At the LDA level, AlPt₂Pd₂ [#139] (+2% strain applied along the [100] axis) shows a density of states within about 0.2 eV of the Fermi level of 1.013 states/eV per atom.
At the LDA level, InSc₂B₂N₅ [#160] (external pressure of 1.5 GPa) shows a density of states within about 0.2 eV of the Fermi level of 0.400 states/eV per atom.
At the PBEsol level, VO (vanadium monoxide) [#129] shows a density of states within about 0.2 eV of the Fermi level of 0.763 states/eV per atom and a mean Fermi velocity of 3.379 10⁵ m/s.
At the PBEsol level, hexagonal potassium bismuthide [#194] (external pressure of 1 GPa) shows a volume of 41.0 Å³ per atom. In experiments on K3Bi (P63/mmc) at ambient pressure, the volume is 45.17 Å³/atom (diffraction).
According to r2SCAN, MgCd3Zn2S6 [P3m1] (-1% biaxial strain in the (11-20) plane) has a mean electron effective mass of 0.20 electron masses.
According to SOGGA, MnLa₂KO₅ [#71] (ferromagnetic alignment) has a density of states within about 0.4 eV of the Fermi level of 0.193 states/eV per atom, a spin polarisation near the Fermi level of 84.81 % and a largest spin moment on one atom of 3.576 μB.
According to PBEsol, rutile tin dioxide [#136] has a lowest optical phonon at the zone centre (negative if imaginary) of 103.1 cm⁻¹.
At the MS-PBEl level, Ni₄PdCo₂Pt [#47] (-1% strain applied along the [100] axis) (remark: doubtful: the cells may be in different spin or electronic states, so their differences needn't come from the stated change) shows a density of states within about 0.2 eV of the Fermi level of 0.905 states/eV per atom, a spin polarisation near the Fermi level of -68.11 % and a largest spin moment on one atom of 2.007 μB.
At the GW (G0W0@PBEsol) level, LaBaNS [#29] shows a computed band gap of 1.80 eV.
According to HSE06, SnPbAs2 [R3m] (on the lattice of SnSbAs2) has a computed band gap of 0.00 eV.
According to r2SCAN, Al₆Co₅Pt [#65] has a density of 7.572 g/cm³, a mean distance to the nearest neighbour of 2.447 Å, a lattice constant a of 4.060 Å, a lattice constant b of 12.18 Å, a lattice constant c of 5.779 Å and a mean distance from the Co site to its 8 nearest neighbours of 2.480 Å.
According to GFN1-xTB (tight binding), ZrTaMo2S8 [Pmm2] (-1% biaxial strain in the (010) plane) (remark: doubtful: it relaxed to a cell whose proportions differ from the given one's by over 8%) has a density of states within about 0.4 eV of the Fermi level of 0.577 states/eV per atom, an energy relative to the unstrained cell of 1.915 meV/atom and a mean in-plane stress, positive in tension of -1.770 GPa.
At the HISS level, AlCu₂Ti [#225] shows a volume of 13.4 Å³ per atom. Experimentally, AlCu2Ti (Fm-3m) has a volume of 13.66 Å³/atom (diffraction).
According to LDA, hexagonal FeMnGe has a net magnetic moment of 1.17 μB per atom.
According to optB86b-vdW, C₁₀H₄Cl₂N₄S₄ [#14] has a computed smallest direct gap of 1.514 eV.
According to r2SCAN, Y₂S₂Te [#71] has a volume of 30.3 Å³ per atom.